At the HSE06+D3 level, ordered Hf$_{0.75}$Zr$_{0.25}$S$_2$ (space group R-3m, no. 166) (uniaxially strained by +3.6% along [1-100]) shows an atomic volume of 23.9 A^3/atom.

At the GGA-PBEsol level, Fe$_7$Ir$_3$PdNi$_3$ (space group P4mm, no. 99) shows an atomic volume of 12.0 A^3/atom.

At the BEEF-vdW level, RhAsS (space group Pmn21) shows an atomic volume of 17.4 A^3/atom.

According to GGA-PBEsol, AuCuBr6 (space group R-3) (-3% biaxial strain in the (0001) plane) has an atomic volume of 25.4 A^3/atom.

At the GGA-PBEsol level, monoclinic Na$_2$Co$_2$TeO$_6$ (remark: doubtful: the cells may differ in a second way, such as a distortion that only some of them made, so their differences needn't come from the stated change) shows an atomic volume of 11.8 A^3/atom.

According to r²SCAN, TlPbI$_2$Br (space group Pmmm, no. 47) (at 1.5 GPa) has an atomic volume of 40.0 A^3/atom.

At the MACE-MPA-0 (machine-learned potential) level, 4H-metallic silver shows an atomic volume of 18.0 A^3/atom. As measured, it has a volume of 18.04 Å³/atom (diffraction).

According to SevenNet-0 (machine-learned potential), Zr$_3$TaSb$_2$As$_2$ (space group P-6m2, no. 187) has an atomic volume of 21.8 A^3/atom.

According to LDA, LiNbO3-type zinc metagermanate (space group R3c, no. 161) (at 1.5 GPa) has an atomic volume of 9.4 A^3/atom.

At the r²SCAN level, MgGa$_2$SnN$_4$ (space group Amm2, no. 38) shows an atomic volume of 12.7 A^3/atom.

According to r2SCAN+D3(BJ), ZrSe$_3$ (zirconium triselenide) (space group P2$_1$/m, no. 11) (+1% (001) biaxial strain) has an atomic volume of 24.3 A^3/atom. Measurements on unstrained ZrSe3 (P21/m) find a volume of 23.89 Å³/atom (diffraction).

According to r²SCAN, Co$_3$Ga$_2$Al$_2$ (space group R-3m, no. 166) has an atomic volume of 12.7 A^3/atom.

According to MACE-MPA-0 (machine-learned potential), CrPt$_2$ (space group Cm, no. 8) has an atomic volume of 14.8 A^3/atom.

At the SCAN+rVV10 level, O (oxygen) (space group P4$_1$2$_1$2, no. 92) (at 6 GPa) shows an atomic volume of 11.9 A^3/atom.

According to PET-OMAD-S (machine-learned potential), TiPd2 (space group I4/mmm) has an atomic volume of 14.9 A^3/atom.

According to rev-vdW-DF2, TiPtO$_4$ (space group Cmmm, no. 65) has an atomic volume of 10.8 A^3/atom.

At the r²SCAN level, Si7Ge5 (space group Cm) shows an atomic volume of 16.8 A^3/atom.

At the r²SCAN level, Ta$_4$Mo (space group R-3m, no. 166) shows an atomic volume of 17.5 A^3/atom.

At the r²SCAN level, Np (space group Pnma) shows an atomic volume of 18.2 A^3/atom. Experimentally, it has a volume of 19.22 Å³/atom (diffraction).

At the r²SCAN level, hexagonal WSi2 (space group P6222) (-1.6% uniaxial strain along [1-100]) shows an atomic volume of 13.2 A^3/atom. When unstrained WSi2 (I4/mmm) is measured, the volume is 13.48 Å³/atom (diffraction).

At the GGA-PBEsol level, RhAuCu$_4$ (space group Pmmm, no. 47) shows an atomic volume of 12.9 A^3/atom.

At the AM05 level, hafnon (hafnium(IV) silicate) shows an atomic volume of 10.7 A^3/atom. Experimentally, it has a volume of 10.73 Å³/atom (diffraction).

At the LDA level, V3NbNi2 (space group P4/mmm) shows an atomic volume of 12.5 A^3/atom.

At the rVV10 level, TaW$_3$S$_4$Se$_4$ (space group Imm2, no. 44) shows an atomic volume of 20.4 A^3/atom.

According to LDA, AsCl$_3$ (arsenous chloride) (space group R-3, no. 148) (at 6 GPa) (remark: doubtful: it relaxed to a cell whose proportions differ from the given one's by over 8%) has an atomic volume of 19.8 A^3/atom.

According to EAM (force field), Co3NiCu2 (space group P4mm) (+0.5% biaxial strain in the (001) plane) has an atomic volume of 11.4 A^3/atom.

At the SevenNet-0+D3(BJ) (machine-learned potential) level, ordered Sc$_2$Se$_{1.5}$Te$_{1.5}$ (space group R-3m, no. 166) (-1.5% (0001) biaxial strain) shows an atomic volume of 25.0 A^3/atom.

According to MACE-MPA-0 (machine-learned potential), RhCo (space group R-3m, no. 166) has an atomic volume of 13.0 A^3/atom.

At the r²SCAN level, La$_5$Y$_3$Sb$_8$ (space group R-3m, no. 166) (+1.5% (0001) biaxial strain) shows an atomic volume of 33.8 A^3/atom.

At the r²SCAN level, Au2Pb5 (space group R-3m) shows an atomic volume of 29.2 A^3/atom.

At the PET-OMat-S (machine-learned potential) level, La$_3$NbO$_7$ (space group Pnma, no. 62) (+1.2% (100) biaxial strain) shows an atomic volume of 15.7 A^3/atom. In the lab, unstrained La3NbO7 (Pnma) shows a volume of 14.94 Å³/atom (diffraction).

According to HSE06+D3(BJ), C$_{34}$H$_{42}$N$_6$NiS$_4$ (space group P-1, no. 2) (at 1.5 GPa) (remark: doubtful: the cell isn't fully relaxed) has an atomic volume of 8.9 A^3/atom. Experimentally, C34H42N6NiS4 (P-1) at ambient pressure has a volume of 10.96 Å³/atom (296 K, diffraction).